First-principles data

LuTaO4 (I4_1md, No. 109) | DFT-HSE06 (remark: without LO-TO splitting) | maximum zone-center phonon frequency (no LO-TO splitting) 848 cm-1
orthorhombic Ba2SiO4 (Pnma) | DFT-r2SCAN (remark: without LO-TO splitting) | maximum zone-center phonon frequency (no LO-TO splitting) 933 cm-1; vs measured: highest zone-centre phonon = 910 cm⁻¹ (powder, Raman)
orthorhombic In2W3O12 | DFT-r2SCAN (remark: without LO-TO splitting) | maximum zone-center phonon frequency (no LO-TO splitting) 1031 cm-1
NaSnN (P63mc) | r2SCAN+rVV10 (remark: without LO-TO splitting) | maximum zone-center phonon frequency (no LO-TO splitting) 544 cm-1
Ti4Ta2O13 (Ima2, No. 46) | r2SCANh (remark: without LO-TO splitting) | maximum zone-center phonon frequency (no LO-TO splitting) 856 cm-1
MgZnTi2O6 (R3, No. 146) | DFT-HSE06 (remark: without LO-TO splitting) | maximum zone-center phonon frequency (no LO-TO splitting) 722 cm-1
monoclinic tridymite (SiO2) (Cc) | DFT-r2SCAN (remark: without LO-TO splitting) | maximum zone-center phonon frequency (no LO-TO splitting) 1265 cm-1; vs measured: SiO2 (P42/mnm): highest zone-centre phonon = 966.2 cm⁻¹ (Raman)
RbLuF4 (Cmcm, No. 63) | DFT-r2SCAN (remark: without LO-TO splitting) | maximum zone-center phonon frequency (no LO-TO splitting) 537 cm-1